| Formula | Symmetry | Case | Functional | Remark | net magnetic moment μ [μB per atom] | measured |
|---|---|---|---|---|---|---|
| SmMn2Si2 | I4/mmm, #139 | - | DFT (LDA) | - | 1.71 | - |
| full-Heusler MnPd2Sb | - | - | DFT (PBEsol) | - | 1.06 | saturation moment per atom 1.1 μB (powder) |
| EuGeN2 | P3m1, #156 | - | r2SCAN+rVV10 | - | 1.67 | - |
| Fe4Co3Ni | Cmmm | -1.5% uniaxial strain along [010] | DFT (PBEsol) | - | 2.14 | - |
| MnFe2Pd4Ni5 | Pmm2, #25 | +1.2% biaxial strain in the (100) plane | DFT (PBEsol) | - | 1.17 | - |
| sarcopside-type Ni3P2O8 | - | - | hybrid DFT (HSE06) | - | 0.46 | - |
| CdCePd | P-62m, #189 | on the lattice of MgCePd | DFT (r2SCAN) | doubtful: the run may have ended in a false, metastable or unconverged electronic or spin state | 0.29 | - |
| perovskite-type GdRh3B | - | -2.4% uniaxial strain along [001] | DFT (r2SCAN) | - | 1.28 | unstrained GdRh3B (cubic perovskite, Pm-3m): saturation moment per atom 1.384 μB (powder, in a saturating field, SQUID magnetometry) |
| FeC2N2S2 | C2/m | - | DFT (LDA) | - | 0.00 | - |
| Fe3NiCr2O8 | C2/m, #12 | - | DFT (r2SCAN) | - | 0.24 | - |
| MnAu | Pm-3m, #221 | +0.5% uniaxial strain along [001] | vdW-DF | - | 0.00 | - |
| SrMn7O12 | Im-3 | - | PBE+U | - | 1.35 | - |